Within HLE17, SrIn2PbCl6 (space group R3, rhombohedral) is found to have a calculated smallest direct gap of 4.160 eV.
Within MACE-MPA-0 (machine-learned potential), CdHgSTe (space group R3m, rhombohedral) is found to have a lowest optical phonon at the zone centre (negative if imaginary) of 21.79 cm⁻¹.
CsBiO2 (space group C2/c, monoclinic) was studied in HLE16, where its mean electronic relative permittivity equals 3.069 and its long-wavelength refractive index (mean over directions) equals 1.752.
Within HSE03, LaZnGa2 (space group R-3m, rhombohedral) is found to have a calculated band gap of 0.00 eV.
Within PET-OMat-S (machine-learned potential), In2AlAs2Sb (space group Cm, monoclinic) is found to have a lowest optical phonon at the zone centre (negative if imaginary) of 47.41 cm⁻¹, a mean lattice thermal conductivity at 300 K of 10.58 W/(m K) and a mean lattice thermal conductivity at 300 K with a single isotope of each element of 10.62 W/(m K).
GaInAl2O6 (space group P-3m1, trigonal) was studied in PBEsol, where its calculated smallest direct gap equals 2.772 eV.
Within PBEsol, Sr9PN5 (space group Cm) (remark: doubtful) is found to have a hole mass (harmonic mean over directions) of 0.985 m_e.
Within PBEsol, CaAg4P2 (space group Cmmm, orthorhombic) (-1.6% (001) biaxial strain) is found to have a lowest optical phonon at the zone centre (negative if imaginary) of 77.74 cm⁻¹.
CaLa2TiO6 (space group R-3) was studied in HSE06, where its lowest optical phonon at the zone centre (negative if imaginary) equals 66.58 cm⁻¹.
Within rVV10, InAlPAs (space group Pmm2, orthorhombic) (+1% (001) biaxial strain) is found to have an energy relative to the unstrained cell of 1.381 meV/atom and a mean in-plane stress, positive in tension of 0.897 GPa.
Within SevenNet-0 (machine-learned potential), In4AsSb3 (space group P3m1, trigonal) is found to have a lowest optical phonon at the zone centre (negative if imaginary) of 27.37 cm⁻¹.
Within PET-OMat-S (machine-learned potential), ZnSnBi2 (space group I-42d, tetragonal) is found to have a lowest optical phonon at the zone centre (negative if imaginary) of 33.63 cm⁻¹.
Within MACE-MPA-0 (machine-learned potential), Cs2KOI (space group P4/mmm, tetragonal) is found to have an elastic Debye temperature of 158.6 K.
K2MgGeTe4 (space group I-42m) was studied in r²SCAN, where its electron effective mass equals 0.39 electron masses.
Lu2PtAl3 (space group R-3m, rhombohedral) was studied in PBEsol, where its phonon-limited resistivity at 300 K equals 23.7 μΩ cm.
Within PET-OMat-S (machine-learned potential), CaO is found to have a volume of 14.2 Å³ per atom. Experimentally, it has a volume of 13.92 Å³/atom (300 K, diffraction).